Q: What does DFT (r2SCAN) give for a neutral vacant O site (VO) (6-fold site) in Mg<sub>6</sub>AlO<sub>8</sub> in Fm-3m (60-atom cell)?
A: The near-Fermi-level density of states (DOS, window half-width ≈ 0.4 eV) is 0.509 states/eV per atom.

When undoped CdGeP2 (I-42d) is measured, the band gap is 1.8 eV.
Task: estimate the DD-RSH-CAM result for a Co dopant on a Ge site (CoGe) in chalcopyrite cadmium germanium phosphide in I-42d (1 in 8) (remark: doubtful).
Answer: calculated largest energy gap near the Fermi level 0.916 eV and calculated HOMO-LUMO gap 0.000 eV

Task: estimate the DFT (PBEsol) result for the (110) face of RuCoCu<sub>2</sub> in P4/mmm (8.8 Å film).
Answer: calculated E<sub>gap</sub> 0.0 eV

Task: estimate the DFT (r2SCAN) result for a neutral vacant In site (VIn) (site 1 of 7) in In<sub>7</sub>N<sub>6</sub>As in P1 (28-atom cell, from the pure elements).
Answer: defect formation enthalpy ΔH<sub>f</sub> 1.9 eV

Q: What does DFT (r2SCAN) give for a Mo dopant on a Ti site (MoTi) in TiNb<sub>6</sub>Ga in Amm2 (1 in 4)?
A: The lattice constant a is 3.373 angstrom, the length of lattice vector b is 9.100 angstrom, the cell length c is 9.123 angstrom, the mean distance between the dopant and its 14 nearest neighbours is 3.008 angstrom and the volume change per atom is -0.244 %.

Q: What does hybrid DFT (HSE06) give for a neutral N self-interstitial (N<sub>i</sub>) in Zr<sub>5</sub>TiN<sub>6</sub> in P-3m1 (36-atom cell)?
A: The near-Fermi-level density of states (DOS, window half-width ≈ 0.4 eV) is 0.263 states/eV per atom.

Task: estimate the DFT (r2SCAN) result for Y<sub>4</sub>AsP<sub>2</sub> in P2<sub>1</sub>/m.
Answer: lattice constant a 3.991 angstrom, length of lattice vector b 13.26 angstrom and cell length c 6.819 angstrom

Q: What does hybrid DFT (HSE06) give for a Sn dopant on a Sc site (SnSc) in ScInN<sub>2</sub> in Pmc2<sub>1</sub> (1 in 8)?
A: The calculated largest energy gap near the Fermi level is 2.445 eV and the calculated HOMO-LUMO gap is 0.000 eV.

Q: What does optB88-vdW give for a Fe dopant on a Ge site (FeGe) in GST124 in R3m (1 in 4) (remark: doubtful)?
A: The net spin magnetization integrated over the cell is 4 μB and the largest atomic spin magnetic moment is 3.104 μB.

Q: What does PET-OMat-S (machine-learned potential) give for CsKTe in P4/nmm?
A: The VRH shear modulus G is 5.27 GPa, the VRH Young's modulus is 13.71 GPa, the single-crystal elastic constant C11 is 19.21 GPa, the single-crystal elastic constant C12 is 4.79 GPa, the single-crystal elastic constant C13 is 9.14 GPa and the single-crystal elastic constant C33 is 19.82 GPa.

Q: What does r2SCAN+rVV10 give for In<sub>5</sub>N<sub>2</sub>As<sub>2</sub>Sb in Cm?
A: The formation energy is -0.1 eV per atom.

Q: What does r2SCAN+SOC give for the (001) face of AgInSn<sub>3</sub> in C2/m (11.6 Å film)?
A: The workfunction is 4.1 eV.